Compound & Space group & System & experiment & Theory & Result \\
\hline
inverse perovskite Ba$_{3}$PbO & - & -1.6% isotropic strain within the (001) plane & - & DFT-PBEsol & theoretical band gap 0.00 eV \\
Ge7 Sn1 & R3 & - & Ge7 Sn1 (alloy, Fd-3m): band gap = 0.46 eV (film, 295 K, photoluminescence peak) & DFT (LDA) & theoretical band gap 0.00 eV \\
hafnium germanate & R$\bar{3}$m & - & - & GW (G₀W₀@PBE) & theoretical band gap 2.75 eV \\
Au1 In1 O2 & R$\bar{3}$m & uniaxial strain ε = -3% along [11$\bar{2}$0] & - & DFT-PBEsol & density of states within about 0.2 eV of the Fermi level 0.146 states/eV per atom; energy relative to the unstrained cell 5.500 meV/atom; uniaxial stress, positive in tension -3.801 GPa; mean Fermi velocity 2.311 10⁵ m/s \\